Calculated properties

Q: What does MACE-MPA-0 (machine-learned potential) give for monoclinic Pt₅Li (No. 12)?
A: The volume is 15.1 Å³/atom.

Task: estimate the DFT-PBEsol result for trigonal SrZrV₂O₈ (No. 164).
Answer: volume 15.5 Å³/atom

Q: What does SevenNet-0 (machine-learned potential) give for Ba2CrSbSO5 (I4mm)?
A: The volume is 15.3 Å³/atom.

Q: What does DFT-PBEsol give for orthorhombic Sc₂HfN (No. 71) ((001)-plane biaxial strain: +1.2%)?
A: The volume is 17.8 Å³/atom.

Task: estimate the rMS-RPBEl result for MgAu2Al (P4/mmm).
Answer: volume 16.7 Å³/atom

Task: estimate the DFT-PBEsol result for tetragonal Mn₂Sb (No. 129) (remark: not the ground state).
Answer: volume 15.5 Å³/atom
Measurements on it find a volume of 18.17 Å³/atom (diffraction).

Q: What does DFT-PBEsol give for tetragonal CoPtSi₄ (No. 123)?
A: The volume is 14.1 Å³/atom.

Q: What does DFT (r2SCAN) give for HfAsBi (P4/nmm)?
A: The volume is 23.9 Å³/atom.

Q: What does rev-vdW-DF2 give for Ti2Rh (I4/mmm) (-3% uniaxial strain along [001])?
A: The volume is 15.0 Å³/atom.

Task: estimate the DFT-PBEsol result for rhombohedral SrSiF₆ (No. 148).
Answer: volume 17.1 Å³/atom

Q: What does DFT (LDA) give for rhombohedral Zr₂GeC (No. 160)?
A: The volume is 15.9 Å³/atom.

Q: What does hybrid DFT (HSE06) give for tetragonal MoPt₄ (No. 87) ((001)-plane biaxial strain: -1%)?
A: The volume is 14.9 Å³/atom.

Task: estimate the DFT (LDA) result for hexagonal V₄ZnC₂S (No. 187).
Answer: volume 11.0 Å³/atom

Q: What does DFT-PBEsol give for orthorhombic Bi₂Te₅ (No. 43)?
A: The volume is 35.8 Å³/atom.

Q: What does PET-OMat-S (machine-learned potential) give for rhombohedral KScSe₂ (No. 166)?
A: The volume is 26.6 Å³/atom.

Task: estimate the MS-PBEl result for BaCaMo2O8 (I-4).
Answer: volume 15.6 Å³/atom

Q: What does rVV10 give for triclinic AuPSeS (No. 1)?
A: The volume is 23.7 Å³/atom.

Q: What does DFT (r2SCAN) give for wurtzite InN (uniaxial strain ε = -1.5% along [11̄00])?
A: The volume is 15.6 Å³/atom.
As measured, unstrained InN (P63mc) has a volume of 15.39 Å³/atom (diffraction).

Task: estimate the PBEsol+D3 result for LiLaSe2 (R-3m).
Answer: volume 24.4 Å³/atom

Task: estimate the DFT (r2SCAN) result for Cs2NaLiZn2O4 (Cm).
Answer: volume 16.3 Å³/atom

Q: What does DFT-PBEsol give for rhombohedral La₆MoO₁₂ (No. 148)?
A: The volume is 15.6 Å³/atom.

Q: What does optB88-vdW give for rhombohedral BaSrCuGe (No. 160)?
A: The volume is 34.6 Å³/atom.

Task: estimate the DFT (r2SCAN) result for monoclinic MgSeF (No. 12).
Answer: volume 19.3 Å³/atom

Task: estimate the MS-PBEl result for trigonal Sc₂Se (No. 164).
Answer: volume 23.3 Å³/atom